compound  space group  case  theory  remark  result  experimental value
triclinic Pt2TeCl6  #2  -  r²SCAN+D4  -  crystal density 5.02 g/cm³; energy relative to competing phases 51 meV per atom  -
orthorhombic HgPbF4  #26  -  optB86b-vdW  -  magnetic moment 0.00 μB/atom  -
AgF4  Cmce  -  DFT-PBE  -  computed band gap 0.00 eV  -
Hf2Ir2Au  P4/mbm  -  DFT-PBE  -  ΔHf -0.73 eV/atom  -
rhombohedral GaCo4Fe2Si  #166  -  DFT-r2SCAN  -  volume 11.2 A^3/atom  -
orthorhombic Ga2EuSe4  #66  -  DFT-r2SCAN  the magnetic order is undecided  largest local moment 6.92 Bohr magnetons; μ0M 0.00 T; ferromagnetic stabilization energy relative to the lowest competing magnetic order 0.0 meV per magnetic atom  -
tetragonal MgKP  #129  -  DFT-r2SCAN  -  crystal density 2.10 g/cm³; energy relative to competing phases -167 meV per atom; E_coh 2.79 eV/atom  -
LiF  R3m  -  DFT-HSE06  -  volume 8.1 A^3/atom  LiF (Fm-3m): volume 8.17 Å³/atom (diffraction)
orthorhombic Li2GeO3  #36  compare: structure  RPBE  -  volume calculated with the RPBE functional 11.50 A^3/atom; RPBE formation energy -1.846 eV/atom  volume 10.66 Å³/atom (diffraction)
tetragonal CuNaS  #129  -  DFT-HSE06  -  computed band gap 1.60 eV  -
Lu4Hf3O12  R3  -  DFT-r2SCAN  -  ΔHf -3.83 eV/atom  -
Tl3Hf2Br9  P63/m  -  rev-vdW-DF2  -  magnetic moment 0.00 μB/atom  -
orthorhombic Zn3As2  #41  -  DFT-HSE06  -  magnetic moment 0.00 μB/atom  -
H2Si3O5  I-4  -  DFT-PBE  -  magnetic moment 0.00 μB/atom  -
orthorhombic Ca2SrBr6  #60  -  DFT-HSE06  -  computed smallest valence-to-conduction band separation at the same k-point 5.66 eV  -
cubic Mn2W  #227  -  DFT-PBE  -  magnetic moment 0.00 μB/atom  -